HSE06@PBE gives a film with its surfaces parallel to the (110) planes of InSb (about 9 Å thick) a calculated minimum direct band gap of 1.156 eV. revTPSS gives Ag$_{4}$WO$_{4}$ (I4/mmm) a calculated minimum direct band gap of 1.027 eV. HSE06@PBE gives the (001) surface of α-cristobalite SiO2 (P41212) (8.8 Å film) a calculated minimum direct band gap of 5.569 eV. In experiments on bulk SiO2 (P42/mnm), the optical gap is 8.75 eV (single crystal, 290 K, optical absorption threshold). PBE+D3(BJ) predicts that a sheet of PtS2 (P-3m1) (2 layers) has a calculated minimum direct band gap of 1.230 eV. GLLB-SC gives a 2D slab of 2H-WTe$_{2}$ (2 layers) a calculated minimum direct band gap of 1.432 eV. PBE0@PBE predicts that a sheet of PtO2 (P63mc) (5 layers) has a calculated minimum direct band gap of 4.185 eV. HSE06@PBE predicts that a 2D slab of Bi$_{2}$Te$_{3}$ (R$\bar{3}$m) (3 layers) has a calculated minimum direct band gap of 0.727 eV. As measured, bulk Bi2Te3 (R-3m) has a smallest direct gap of 0.18 eV. PBE0@PBE gives the chalcopyrite ZnSnP$_{2}$ (110) surface (6.0 Å film) a calculated minimum direct band gap of 1.647 eV. In experiments on bulk ZnSnP2 (chalcopyrite, I-42d), the band gap is 1.66 eV (at Γ).